## ZnTaHf [Fmmm]
r2SCAN results
volume: 17.7 Å³/atom

## Zn3CdBeSe5 [Imm2]
PBEsol results
volume: 22.2 Å³/atom

## SnZn2GeAs4 [I-4]
r2SCAN results
volume: 23.9 Å³/atom

## YGa3N4 [I-42m]
r2SCAN+rVV10 results
volume: 12.8 Å³/atom

## Hf2AlCuO6 [R3], at 8 GPa
SOGGA results
volume: 10.3 Å³/atom

## Al2GaBN4 [I-42m], -3% biaxial strain in the (001) plane
PBEsol results
volume: 9.0 Å³/atom

## GaB2NAs2 [P3m1]
LDA results
volume: 12.9 Å³/atom

## VNb3Ta2C3 [P3m1]
BEEF-vdW results
volume: 13.6 Å³/atom

## Ti4RhCu [Cmmm]
r2SCAN+SOC results
volume: 15.2 Å³/atom

## AgHf4N2S [P-6m2]
BEEF-vdW results
volume: 15.4 Å³/atom

## ThSi2-type yttrium disilicide
r2SCAN+SOC results
volume: 19.2 Å³/atom
observed: YSi2 (P6/mmm): volume 17.71 Å³/atom (diffraction)

## Nb6PdAu [Pm-3]
optPBE-vdW results
volume: 17.8 Å³/atom

## RuTaLiSi [F-43m]
MS2 results
volume: 13.5 Å³/atom

## In4B2N4AsP [Cm]
PET-OMat-S (machine-learned potential) results
volume: 14.9 Å³/atom

## SnBa3Te4 [Pm-3m]
PET-OMAD-S (machine-learned potential) results
volume: 39.5 Å³/atom

## BiSr2Cl [R-3m]
BEEF-vdW results
volume: 37.6 Å³/atom

## ordered Sn0.25Si0.25Ge0.5 [C2/m]
vdW-DF3-opt1 results
volume: 24.6 Å³/atom

## Na4AgCl5 [R-3m]
r2SCAN results
volume: 21.9 Å³/atom

## Ga3AlN4 [P3m1], +2.4% biaxial strain in the (0001) plane
vdW-DF3-opt2 results
volume: 11.7 Å³/atom

## ZrMg2S3O [Cm]
HSE12s results
volume: 21.2 Å³/atom

## GaCdSc [P-6m2]
HSE06 results
volume: 19.8 Å³/atom

## Mo3TeS2Se3 [Cm]
GFN1-xTB (tight binding) results
remark: doubtful: it relaxed to a cell whose proportions differ from the given one's by over 8%
volume: 19.2 Å³/atom

## O1-nickel dioxide [P-3m1], +1.6% uniaxial strain along [1-100]
r2SCAN+D3(BJ) results
volume: 9.8 Å³/atom

## Ba2GaO4 [I4/mmm]
HSEsol results
volume: 14.7 Å³/atom

## ZrAuCuSn [Pmmm]
PET-OMat-S (machine-learned potential) results
volume: 18.7 Å³/atom

## Pt3Nb [Pm-3m], +0.5% biaxial strain in the (001) plane
PBEsol results
volume: 15.5 Å³/atom
observed: unstrained Pt3Nb (P21/m): volume 15.35 Å³/atom (diffraction)

## AlGa2In3As6 [C222]
WC results
volume: 25.7 Å³/atom

## SnS [I41md]
PBEsol results
volume: 23.8 Å³/atom
observed: SnS (Pnma): volume 24.54 Å³/atom (diffraction)

## LaCuSrSe3 [P21/m]
r2SCAN results
volume: 27.6 Å³/atom

## Ge2SnSSe2 [I4mm]
rev-vdW-DF2 results
volume: 23.8 Å³/atom

## InAgMgSi [Cm]
OFR2 results
volume: 20.3 Å³/atom

## InSiO3 [P-31m]
HSE06 results
volume: 13.5 Å³/atom